First-principles data

crystal	symmetry	system	method	remark	result	expt.
aluminum antimonate	Cmm2	gap: G0W0, wavelength: 589, thickness: 500	an independent-particle absorption spectrum (r²SCAN, shifted to G0W0's gap)	-	theoretical absorption onset relative to the band gap 1.96 eV; refractive index at a wavelength of 589 nm 1.86; Δn at 589 nm 0.081	-
silver(I) tungstate	Pnnm	-	an independent-particle absorption spectrum (r²SCAN, shifted to HSE06's gap)	-	theoretical absorption onset relative to the band gap 0.49 eV; Δn at 589 nm 0.104; refractive index at a wavelength of 589 nm 2.26	-
CaTi₂O₅	Pbam	gap: own, wavelength: 589, thickness: 500	r2SCAN	-	theoretical absorption onset relative to the band gap 0.10 eV; theoretical Kane parameter Ep for the transition across the lowest direct bandgap 0.00 eV; refractive index at a wavelength of 589 nm 2.22; Δn at 589 nm 0.199	-
manganese tungstate	P2/c	gap: HSE06, wavelength: 193, thickness: 500	an independent-particle absorption spectrum (r²SCAN, shifted to HSE06's gap)	-	theoretical absorption onset relative to the band gap 0.11 eV; refractive index at a wavelength of 193 nm 2.64; Δn at 193 nm 0.439	refractive index = 2.22 (huebnerite, at 589 nm), size of the birefringence = 0.13 (hübnerite, single crystal, at 589 nm)
2H beta-gallium selenide	-	-	an independent-particle absorption spectrum (r²SCAN, shifted to HSE06's gap)	-	theoretical absorption onset relative to the band gap 0.30 eV; Δn at 589 nm 0.061; refractive index at a wavelength of 589 nm 2.93	GaSe (phase not stated): size of the birefringence = 0.376 (at 10600 nm), refractive index = 3 (at 514 nm)
CdSn2GeSe4	R3m	gap: HSE06, wavelength: 589, thickness: 500	an independent-particle absorption spectrum (r²SCAN, shifted to HSE06's gap)	-	theoretical absorption onset relative to the band gap 0.20 eV; refractive index at a wavelength of 589 nm 4.86; Δn at 589 nm 1.370	-
mercurous tungstate	P2₁/c	-	an independent-particle absorption spectrum (r²SCAN, shifted to HSE06's gap)	-	theoretical absorption onset relative to the band gap 0.19 eV; Δn at 589 nm 0.608; refractive index at a wavelength of 589 nm 2.40	-
orthorhombic Ga2Se3	Imm2	-	an independent-particle absorption spectrum (r²SCAN, shifted to HSE06's gap)	-	theoretical absorption onset relative to the band gap 0.45 eV; Δn at 589 nm 0.119; refractive index at a wavelength of 589 nm 2.95	Ga2Se3 (F-43m): refractive index = 2.7 (Wemple-DiDomenico fit to the index from reflectance below the gap)
Sc(C₂H₃O₃N₂)(OH)F	P2₁	gap: HSE06, wavelength: 589, thickness: 500	an independent-particle absorption spectrum (r²SCAN, shifted to HSE06's gap)	-	theoretical absorption onset relative to the band gap 0.18 eV; refractive index at a wavelength of 589 nm 1.64; Δn at 589 nm 0.188	-
K₃BaPr₄CuSeS₈	Pmm2	-	an independent-particle absorption spectrum (r²SCAN+rVV10, shifted to HSE06's gap)	4f levels left out	theoretical absorption onset relative to the band gap 0.92 eV; Δn at 589 nm 0.196; refractive index at a wavelength of 589 nm 2.32	-
Na₃Cu₃SeS₂	Pmmn	-	an independent-particle absorption spectrum (r²SCAN+rVV10, shifted to HSE06's gap)	-	theoretical absorption onset relative to the band gap 0.03 eV; Δn at 589 nm 0.103; refractive index at a wavelength of 589 nm 2.64	-